DFT results

At the PBEsol level, Ni3SbSn2 (P4/mmm, tetragonal) shows a ΔHf of 0.00 eV atom⁻¹.
At the OFR2 level, CuIn2MnS4 (Pmm2, orthorhombic) shows a theoretical band-gap energy of 0.00 eV.
At the SevenNet-l3i5 (machine-learned potential) level, Au2Li7 (P-31m, trigonal) shows an elastic stiffness constant C44 of 10.97 GPa, a Poisson's ratio (Voigt–Reuss–Hill average) of 0.369, an aggregate compressional wave velocity VP of 2.841 km s⁻¹, a transverse acoustic velocity vT in polycrystalline form of 1.295 km s⁻¹ and an elastic Debye temperature θD of 166.0 K.
At the r2SCAN level, NiPt (P2_13, cubic) shows a magnetization M of 0.66 Bohr magnetons per atom. When NiPt (disordered, Fm-3m) is measured, the saturation moment per atom is 0.25 μB (disordered, vibrating sample magnetometer).
According to PET-MAD-S 1.6 (machine-learned potential), InLaMg2Si (I4mm, tetragonal) has an average volume per atom of 23.7 Å^3/atom.
At the r2SCAN+D3(BJ) level, C5H13Cl3N2Zn (P2_1, monoclinic) (at 6 gigapascals) shows an electron effective mass of 1.41 m_e.
According to PBEsol, anatase HfO2 (remark: doubtful) has an average volume per atom of 13.8 Å^3/atom. Experiment gives HfO2 (P21/c) a volume of 11.53 Å³/atom (diffraction).
At the MACE-MPA-0 (machine-learned potential) level, Ga2Rh2U (Fmmm, orthorhombic) shows a B0 of 122 GPa.
According to PBEsol+SOC, AgS2Tm (R-3m, rhombohedral) has a density of states within about 0.2 eV of the Fermi energy of 2.107 states/eV per atom, a largest on-site spin moment of 1.371 μ_B and a largest single-atom μ_orb (magnitude) of 2.421 μ_B.
According to HSE06, chalcopyrite CuGaS2 (ε_biax = -3.6% in the (110) plane) has an average volume per atom of 18.1 Å^3/atom. In the lab, unstrained CuGaS2 (I-42d) shows a volume of 18.72 Å³/atom (diffraction).
According to MS-PBEl, Al7InAs8 (P-3m1) has a density of states within about 0.4 eV of the Fermi energy of 0.238 states/eV per atom.
According to r2SCAN, Pu2C3-type C3Y2 (at 8 gigapascals) has a unit-cell edge length a of 8.089 Å, a density ρ of 5.367 g cm⁻³, a mean nearest-neighbour distance of 1.784 Å, a shortest Y nearest-neighbour distance of 2.464 Å, a distance from yttrium to the furthest atom in its first coordination sphere of 2.771 Å and a dilatation ΔV/V of -5.502 %. In the lab, C3Y2 (Pu2C3 type, I-43d) shows a = 8.233 Å (prepared at 70 kbar, 1300 C, X-ray diffraction) and a density of 5.09 g/cm³ (X-ray density; prepared at 70 kbar, 1300 C, X-ray diffraction).
According to PET-OMat-S (machine-learned potential), Co6RhRu (Pmm2, orthorhombic) (ε_biax = +2% in the (001) plane) has an average volume per atom of 12.1 Å^3/atom.
At the HSE06 level, CoIr2Pt (P4mm, tetragonal) (↑↑↓↓) (remark: doubtful) shows an energy relative to the state initialized with parallel spins of 14.32 meV per Co atom.
According to PBEsol, Zn2Hg2SeTe3 (P3m1) has a density ρ of 6.931 g cm⁻³, a mean nearest-neighbour distance of 2.641 Å, a unit-cell edge length a of 4.366 Å, a length of lattice vector c of 14.42 Å and an average distance from the Zn site to its 4 nearest neighbors of 2.649 Å.
According to PBEsol+SOC, Mn2Ni4SiGe (P4/mmm) has a magnetization M of 0.92 Bohr magnetons per atom.
According to r2SCAN+SOC, Au4Hg3 (Immm) has a theoretical band-gap energy of 0.00 eV.
According to r2SCAN, KAgPtF6 (P312) (+2% biaxial strain in the (0001) plane) has an average volume per atom of 17.4 Å^3/atom.
According to r2SCAN, Pb4SSe2Te (C2/m) (+1.5% biaxial strain in the (001) plane) has an average volume per atom of 30.6 Å^3/atom.
At the OFR2 level, Fe2ScTi (P4/mmm, tetragonal) shows a density of states within about 0.2 eV of the Fermi energy of 0.881 states/eV per atom, an average vF of 3.035 10⁵ m/s, a spin polarization ratio near the Fermi energy of -32.07 % and a largest on-site spin moment of 0.216 μ_B.
According to PBEsol, Rb2Si3Te5 (C2/m, monoclinic) has a B0 of 20 GPa.
According to RPA@r2SCAN, Br4OW (I4, tetragonal) has a ΔHf of -1.00 eV atom⁻¹. Experiment gives it a formation enthalpy of -548 kJ/mol (tetragonal).
According to rev-vdW-DF2, S4Se4TiZr3 (P3m1, trigonal) has an average volume per atom of 22.9 Å^3/atom.
According to PBEsol, MoWCr4 (Pmma) has an average volume per atom of 12.7 Å^3/atom.
According to PBEsol, BiO7Sc3 (Cmcm, orthorhombic) has an average volume per atom of 12.0 Å^3/atom.
At the PET-OMAD-S (machine-learned potential) level, Li8Pt (I4/mmm, tetragonal) shows a ΔHf of -0.16 eV atom⁻¹.
At the N12 level, Ag2AsCaPSr (P-3m1, trigonal) (ε_biax = -1.5% in the (0001) plane) shows an energy relative to the unstrained structure of 5.874 meV/atom and a mean in-plane stress σ∥ (positive = tensile) of -2.858 GPa.
At the r2SCAN+SOC level, As2In3Sb (Immm, orthorhombic) shows an average volume per atom of 24.7 Å^3/atom.
At the PBE+U level, Co5NiO8 (R3m, rhombohedral) shows a theoretical band gap on the k-point mesh, which may exceed the true gap (0 if below 0.1 eV) of 1.94 eV.
According to vdW-DF2, BaGa6 (Cmcm, orthorhombic) (remark: doubtful: it includes the strain energy of another functional's geometry) has a ΔHf of -0.17 eV atom⁻¹.
According to PBEsol, AlLaO6ScY (R3, rhombohedral) (ε_biax = -0.8% in the (0001) plane) has a perpendicular strain ε⊥ along the (0001) normal of 0.602 %.
According to r2SCAN+rVV10, CdCu3Pd (C2/c, monoclinic) has a ΔHf of -0.07 eV atom⁻¹.